[PBEsol] SnGeSi14 (space group P-42m): cell volume per atom = 21.0 Å³ per atom
[PBEsol] B2 FeCo (space group Pm3̄m), at a pressure of 3 GPa: cell volume per atom = 10.9 Å³ per atom [measured: FeCo (Pm-3m) at ambient pressure: volume 11.66 Å³/atom (diffraction)]